Calculated properties

crystal & symmetry & system & functional & remark & result & measured \\
\hline
LiZnSb & P4/nmm & +0.5% biaxial strain in the (100) plane & rev-vdW-DF2 & - & mean atomic volume 21 Å³/atom & - \\
wurtzite gallium nitride & P6_3mc, #186 & at the lattice parameters of AlN & DFT (PBEsol) & without LO-TO splitting & ω_max(Γ) 756 cm^-1 & unstrained GaN (P63mc): highest zone-centre phonon 692 cm⁻¹ (300 K, inelastic x-ray scattering) \\
MnNi2Co & P3m1, #156 & - & PET-OMat-S (machine-learned potential) & - & enthalpy of formation 0.0 eV atom⁻¹ & - \\
CaCd2P2 & P-3m1, #164 & 3 GPa & DFT (PBE) & - & effective mass of electrons 0.12 mₑ & - \\